{"formula": "LaCuOSe", "sg": "P4/nmm", "experimental value": "volume 18.19 Å³/atom (diffraction)", "xc": "vdW-DF-C09", "cell volume per atom [Å³ per atom]": 17.7}
{"formula": "ordered W0.5Mo0.5S2", "sg": "No. 65", "xc": "DFT-PBEsol", "cell volume per atom [Å³ per atom]": 18.0}
{"formula": "AlIn3SbAs3", "sg": "No. 160", "xc": "DFT-PBEsol", "cell volume per atom [Å³ per atom]": 28.3}
{"formula": "HfZr2TiN2", "sg": "Amm2", "xc": "DFT-PBEsol", "cell volume per atom [Å³ per atom]": 14.6}
{"formula": "Ni3C", "sg": "R-3c", "xc": "DFT-PBEsol", "cell volume per atom [Å³ per atom]": 9.5}
{"formula": "HfZrTi2O8", "sg": "No. 21", "xc": "SevenNet-0+D3(BJ) (machine-learned potential)", "cell volume per atom [Å³ per atom]": 13.0}
{"formula": "ordered Cd0.25Zn0.75Te", "sg": "No. 6", "xc": "r²SCAN+D3(BJ)", "cell volume per atom [Å³ per atom]": 29.6}
{"formula": "ordered GeS0.25Se0.75", "sg": "No. 6", "xc": "rVV10", "cell volume per atom [Å³ per atom]": 24.3}
{"formula": "InCu3O2", "sg": "No. 166", "xc": "MACE-MPA-0 (machine-learned potential)", "cell volume per atom [Å³ per atom]": 16.0}
{"formula": "NiCu2", "sg": "No. 71", "xc": "WC", "cell volume per atom [Å³ per atom]": 10.9}
{"formula": "SnSiGe2O8", "sg": "No. 44", "xc": "MACE-MPA-0+D3(BJ) (machine-learned potential)", "cell volume per atom [Å³ per atom]": 9.8}
{"formula": "B-type Sc2O3", "sg": "C2/m", "experimental value": "Sc2O3 (Ia-3): volume 11.89 Å³/atom (296 K, diffraction)", "xc": "DFT-PBEsol", "cell volume per atom [Å³ per atom]": 10.9}
{"formula": "TaW3Ag", "sg": "Cm", "xc": "DFT-PBE", "cell volume per atom [Å³ per atom]": 16.7}
{"formula": "Hf3P2", "sg": "No. 62", "experimental value": "volume 17.84 Å³/atom (293 K, diffraction)", "xc": "DFT-PBEsol", "cell volume per atom [Å³ per atom]": 17.5}
{"formula": "FeCoPt6Ni4", "sg": "No. 139", "xc": "MACE-MPA-0 (machine-learned potential)", "cell volume per atom [Å³ per atom]": 13.6}
{"formula": "wurtzite CdO", "sg": "P63mc", "experimental value": "CdO (Fm-3m): volume 12.94 Å³/atom (diffraction)", "xc": "DFT-PBEsol", "cell volume per atom [Å³ per atom]": 16.3}
{"formula": "TaPbSe2", "sg": "No. 187", "experimental value": "volume 23.96 Å³/atom (diffraction)", "xc": "PET-OMAD-S (machine-learned potential)", "cell volume per atom [Å³ per atom]": 23.7}
{"formula": "ordered Si0.5Ge0.5", "sg": "No. 36", "xc": "PET-OMat-S (machine-learned potential)", "cell volume per atom [Å³ per atom]": 22.0}
{"formula": "InAl2P2As", "sg": "No. 44", "xc": "DFT-PBEsol", "cell volume per atom [Å³ per atom]": 22.7}
{"formula": "YAlO3", "sg": "No. 167", "experimental value": "YAlO3 (P63/mmc): volume 12.34 Å³/atom (diffraction)", "xc": "DFT-PBEsol", "cell volume per atom [Å³ per atom]": 10.0}
{"formula": "2H-AlP", "xc": "PET-OMat-S (machine-learned potential)", "cell volume per atom [Å³ per atom]": 20.9}
{"formula": "β-Ga2O3", "sg": "C2/m", "experimental value": "volume 10.44 Å³/atom (273 K, diffraction)", "xc": "MACE-MPA-0+D3(BJ) (machine-learned potential)", "cell volume per atom [Å³ per atom]": 10.7}
{"formula": "FeW3", "sg": "No. 225", "xc": "MACE-MPA-0 (machine-learned potential)", "cell volume per atom [Å³ per atom]": 15.0}
{"formula": "Li2Ga2TaVS8", "sg": "No. 12", "xc": "MACE-MPA-0 (machine-learned potential)", "cell volume per atom [Å³ per atom]": 19.3}